Computed values

## MgPtCu4 in F-43m
DFT (LDA) results
V/N: 12.5 A^3/atom

## BaAuAs in P63/mmc
DFT-PBEsol results
V/N: 26.7 A^3/atom

## LaTeO3F in P-1, +0.5% uniaxial strain along [100]
PET-OMat-S (machine-learned potential) results
V/N: 20.6 A^3/atom

## Hf3Pd3CuAu2In3 in Imm2
DFT (r2SCAN) results
V/N: 17.8 A^3/atom

## In3Al2AsSb4 in R3m, at 0.5 GPa
PET-MAD-S 1.6+D3(BJ) (machine-learned potential) results
V/N: 30.5 A^3/atom

## Fe3PbSn2 in P6/mmm
DFT-PBEsol results
remark: not the ground state
V/N: 17.7 A^3/atom

## ordered Hg0.5Zn0.5Se in P3m1
Stillinger-Weber (force field) results
V/N: 25.3 A^3/atom

## Ta2NiIrPt2Zn2 in C222, +0.8% biaxial strain in the (001) plane
DFT-PBEsol results
V/N: 14.6 A^3/atom

## ordered BaS0.5Se0.5 in R3m
WC results
V/N: 33.6 A^3/atom

## TiNi in Pnma
r²SCAN+rVV10 results
V/N: 13.2 A^3/atom
measured: TiNi (P21/m): volume 13.69 Å³/atom (diffraction)

## ordered Sn0.5Ge1.5C in P3m1
OFR2 results
V/N: 16.9 A^3/atom

## AlO in I4/mmm
DFT (r2SCAN) results
V/N: 12.7 A^3/atom